{"compound": "Ge5SnS5Se", "space_group": "P3m1", "system": "at 1.5 GPa", "method": "r2SCAN", "volume [Å³/atom]": 21.2}
{"compound": "TlSe-type In0.5Ga0.5Te", "space_group": "I4/mcm, tetragonal", "system": "+2% uniaxial deformation along [100]", "method": "r2SCAN", "volume [Å³/atom]": 31.2}
{"compound": "Pd9MnTa2", "space_group": "I4/mmm, tetragonal", "method": "PBEsol", "remark": "not the ground state", "volume [Å³/atom]": 14.8}
{"compound": "Ni2PdWGe2", "space_group": "P4mm, tetragonal", "method": "PBEsol", "volume [Å³/atom]": 13.4}
{"compound": "wurtzite ZnS", "space_group": "P63mc", "system": "+3% biaxial strain in the (11-20) plane", "lab value": "unstrained ZnS (P63mc): volume = 19.81 Å³/atom (diffraction)", "method": "PBEsol", "volume [Å³/atom]": 19.9}
{"compound": "ordered Mg1.5Zn0.5PbS2Se", "space_group": "P1, triclinic", "method": "r2SCAN", "volume [Å³/atom]": 26.4}
{"compound": "NbSrS3", "space_group": "Pm-3m, cubic", "method": "PET-MAD-S 1.6 (machine-learned potential)", "volume [Å³/atom]": 22.8}
{"compound": "NbCs2Cl4I2", "space_group": "I4/mmm, tetragonal", "method": "PET-MAD-S 1.6 (machine-learned potential)", "volume [Å³/atom]": 35.3}
{"compound": "Cd5OTe4", "space_group": "I-4m2, tetragonal", "system": "external pressure of 1 GPa", "method": "r2SCAN", "volume [Å³/atom]": 29.6}
{"compound": "AgNiCo3Nb", "space_group": "R3m, rhombohedral", "system": "external pressure of 6 GPa", "method": "PBEsol", "volume [Å³/atom]": 11.9}
{"compound": "tin ditelluride", "space_group": "R-3m, rhombohedral", "method": "LDA", "volume [Å³/atom]": 29.4}
{"compound": "Ni2Fe7", "space_group": "P-3m1, trigonal", "method": "PET-OMat-S (machine-learned potential)", "volume [Å³/atom]": 11.5}